Formula & Space group & Case & Method & Remark & Result & experimental value \\
\hline
(100) SrGeV₂O₈ surface & C2/m & thickness t = 12.6 Å & TPSS & - & electron affinity 5.01 eV & - \\
gallium sulfide (GaS) & R3̄m & - & r2SCAN+rVV10 & - & theoretical widest gap near the Fermi level 1.944 eV; theoretical gap between filled and empty levels 1.944 eV & GaS (3-layer polytype, R-3m): band gap 2.55 eV (film, room-temperature photoluminescence) \\
sodium manganese tin bromide (Na₂MnSnBr₆) & R3 & neutral Br-on-Sn antisite defect (Br_Sn), 40 atoms/cell & r2SCAN meta-GGA & doubtful & net spin moment of the cell 17 μB; largest spin moment on one atom 4.547 μB & - \\
Zr2N & I41/amd & (001) surface, 9.5 Å film & PET-OMat-S (machine-learned potential) & - & surface energy 1.60 J/m² & - \\
intermetallic Mn₄CoNiAl₂ & P4̄m2 & - & SOGGA & doubtful & theoretical band gap 0.00 eV & - \\
HgK₂GeSe₄ & I4̄2m & I-for-Se substitution (I_Se), 1 of 16 replaced & optB88-vdW & doubtful: it includes the strain energy of another functional's geometry & substitution energy -0.10 eV & - \\
Si₃C₄ & Imm2 & N-for-C substitution (N_C) (site 6 of 8), 12.5% N-doped & GFN1-xTB (tight binding) & - & density of states within about 0.4 eV of the Fermi level 0.061 states/eV per atom & - \\
MgNi3PdAg4 & Imm2 & - & r2SCAN meta-GGA & - & net moment 0.16 μB per atom & - \\
calcium magnesium antimonide (CaMgSb) & I4/mmm & (100) surface, thickness t = 8.8 Å & DFT-LDA & doubtful: it includes the strain energy of another functional's geometry & surface energy 1.00 J/m² & - \\
Sc2Ga3AlN6 & C2/m & - & GW (G0W0@PBEsol) & - & theoretical band gap 2.90 eV & - \\
Fr3FeF6 & Fm-3m & (110) surface, 10.1 Å film & DFT (PBEsol) & - & net moment 0.50 μB per atom & - \\
intermetallic Co₃PdNi & R3m & - & DFT (PBEsol) & - & theoretical band gap 0.00 eV & - \\
LaCu2P2 & I4/mmm & (100) surface, 7.7 Å film & DFT (PBEsol) & - & work function 4.15 eV & - \\
palladium nickel selenide (PdNi₅Se₈) & F4̄3m & - & DFT (PBEsol) & - & density of states within about 0.4 eV of the Fermi level 0.597 states/eV per atom & - \\
AmI2 & P21/c & (001) surface, 15.2 Å film & HISS & - & net moment 2.33 μB per atom & - \\
rhodium germanide (Rh₅Ge₇) & I4mm & neutral Rh-site vacancy (V_Rh) (5-fold site), 36-atom host supercell, Ge-rich regime & DFT (PBEsol) & - & defect formation energy 1.85 eV & - \\